Simulation summary

crystal & symmetry & case & theory & remark & result & measured \\
\hline
ordered Ga$_{0.25}$Sc$_{0.5}$Al$_{0.25}$N & No. 47 & - & HSE06 hybrid DFT & without LO-TO splitting & top zone-centre optical mode 730 cm^-1 & - \\
HfPdAl$_{2}$ & No. 123 & - & HSE06 hybrid DFT & - & incompressibility 134 GPa & - \\
K2CdGeSe4 & I-42m & - & r2SCAN meta-GGA & without LO-TO splitting & top zone-centre optical mode 273 cm^-1 & - \\
RuRh$_{4}$Al$_{5}$ & No. 83 & - & DFT (PBEsol) & - & lowest ω$_{opt}$(Γ) (< 0 if imaginary) 136.3 cm^-1; ρ$_{ab}$ (phonon-limited, 300 K) 3.131 micro-ohm cm; e-ph resistivity at 300 K (I ∥ c) 3.698 micro-ohm cm; electron-phonon coupling parameter 0.053; electron mean free path λ (300 K) 74.90 nm & - \\
InGa$_{2}$Bi$_{3}$ & No. 119 & - & PET-OMAD-S (machine-learned potential) & metallic, and in good metals electrons carry most of the heat; the lattice part leaves out scattering by electrons, so may be too high & lowest ω$_{opt}$(Γ) (< 0 if imaginary) 26.45 cm^-1; mean phonon thermal conductivity κ$_{ph}$ at a temperature of 300 K 3.482 W/(m K); basal-plane (⊥ c) lattice thermal conductivity at T = 300 K 3.700 W/(m K); lattice thermal conductivity in the c direction at 300 K 3.045 W/(m K); orientation-averaged phonon thermal conductivity at 300 K for isotopically pure material 3.487 W/(m K) & - \\
In2GaAlAs4 & P-4m2 & - & r2SCAN meta-GGA & - & Debye temperature from elastic constants 300.7 K & - \\
Hf$_{4}$PtCo & No. 123 & - & DFT-LDA & - & E$_{form}$ -0.52 eV atom⁻¹ & - \\
ordered SnTe$_{1.25}$Se$_{0.75}$ & No. 156 & - & BEEF-vdW & - & atomic volume 30.4 Å³/atom & - \\
Hf$_{3}$TaCN$_{3}$ & No. 156 & - & HSE06 hybrid DFT & - & theoretical band-gap energy 0.00 eV & - \\
Rh$_{2}$In$_{3}$ & No. 164 & -1.6% uniaxial strain along [0001] & PBEsol+DMFT & - & theoretical band-gap energy 0.00 eV & - \\
2H-WS$_{2}$ & - & -2% biaxial strain in the (0001) plane & rev-vdW-DF2 & without LO-TO splitting & top zone-centre optical mode 439 cm^-1 & unstrained WS2 (P63/mmc): highest zone-centre phonon 438.3 cm⁻¹ (powder, 300 K, infrared reflectance) \\
SrPb$_{2}$SiCl$_{2}$ & No. 71 & - & r2SCAN+rVV10 & - & E$_{form}$ -1.04 eV atom⁻¹ & - \\
Cd$_{3}$Hg$_{3}$S$_{4}$Se$_{2}$ & No. 156 & - & Stillinger-Weber (force field) & - & lowest ω$_{opt}$(Γ) (< 0 if imaginary) 29.95 cm^-1 & - \\
Mo6B3C & Amm2 & -1% biaxial strain in the (001) plane & r2SCAN meta-GGA & - & maximum first-shell bond length around carbon 2.389 Å & - \\
V3C4 & Immm & - & MS-PBEl & - & DOS within ~0.2 eV of E$_{F}$ 0.551 states/eV per atom & - \\
Cs$_{2}$H$_{2}$FCl$_{3}$ & No. 42 & -1.2% uniaxial strain along [100] & AM05 & - & theoretical band-gap energy 5.07 eV & - \\
YScInGaN$_{4}$ & No. 6 & - & DFT (PBEsol) & - & electron effective mass m* 0.25 m0 & - \\
Tl$_{2}$HgTe$_{2}$ & No. 11 & - & DFT (PBEsol) & - & atomic volume 31.4 Å³/atom & - \\
BaCu2Si & Pmmn & - & r2SCAN meta-GGA & - & atomic volume 21.1 Å³/atom & - \\
KNa$_{2}$POS$_{3}$ & No. 8 & - & DFT (PBEsol) & - & E$_{form}$ -1.27 eV atom⁻¹ & - \\
Na$_{3}$GaP$_{2}$O$_{8}$ & No. 12 & - & DFT (PBEsol) & - & theoretical direct gap E$_{g}$,dir 4.373 eV & - \\
CaCN$_{2}$ & No. 166 & - & DFT (PBEsol) & - & E$_{form}$ -0.96 eV atom⁻¹ & formation enthalpy -352 kJ/mol (298 K) \\
Ni3AgN & Pm-3m, no. 221 & biaxially strained by -1.5% in the (001) plane & HSE06 hybrid DFT & - & DOS within ~0.2 eV of E$_{F}$ 0.269 states/eV per atom; spin polarization near the Fermi level -19.51 %; largest on-site spin moment 0.576 μ_B; strain-induced change in total energy 4.388 meV per atom; avg. in-plane stress (+ = tension) -4.639 GPa & - \\
Sn2Ge5Si & P3m1 & +3% uniaxial strain along [0001] & optPBE-vdW & without LO-TO splitting & top zone-centre optical mode 328 cm^-1 & - \\
MoPt8 & I4/mmm & - & PET-OMat-S (machine-learned potential) & - & C$_{44}$ 104.9 GPa; Poisson's ratio from the Hill-averaged bulk and shear moduli 0.356; longitudinal wave speed c$_{L}$ in a polycrystal 4.229 km s⁻¹; shear sound speed (polycrystalline) 2.001 km s⁻¹; Debye temperature from elastic constants 268.7 K & - \\
RbMg4As3 & P4/mmm & on the lattice of RbMg4Sb3 & HSE06 hybrid DFT & - & theoretical band-gap energy 1.44 eV & - \\
Sr$_{2}$SiO$_{4}$ & No. 139 & - & DFT (PBEsol) & - & hole effective mass (harmonic mean over directions) 1.147 m0; G$_{H}$ 85.52 GPa; aggregate Young's modulus Y (VRH) 213.4 GPa; C$_{11}$ 233.9 GPa; C$_{12}$ 94.95 GPa & - \\
KMgRhCl$_{6}$ & No. 149 & - & DFT (PBEsol) & - & theoretical direct gap E$_{g}$,dir 1.943 eV & - \\
chalcopyrite GaAlAs2 & I-42d & - & HSE06 hybrid DFT & - & theoretical direct gap E$_{g}$,dir 2.079 eV & - \\
Sr$_{2}$Cu$_{2}$In & No. 71 & - & PET-OMAD-S (machine-learned potential) & - & atomic volume 24.6 Å³/atom & - \\
K$_{2}$CdPbO$_{4}$ & No. 121 & - & SevenNet-0 (machine-learned potential) & - & C$_{11}$ 45.57 GPa; C$_{12}$ 46.18 GPa; C$_{13}$ 39.27 GPa; C$_{33}$ 81.90 GPa; C$_{44}$ -2.01 GPa & - \\
Zr$_{2}$VAl$_{3}$ & No. 166 & +1.2% uniaxial strain along [0001] & HSE12s & - & DOS within ~0.2 eV of E$_{F}$ 0.415 states/eV per atom; spin polarization near the Fermi level 23.02 %; largest on-site spin moment 2.297 μ_B; strain-induced change in total energy 1.731 meV per atom; tension-positive uniaxial stress 2.434 GPa & - \\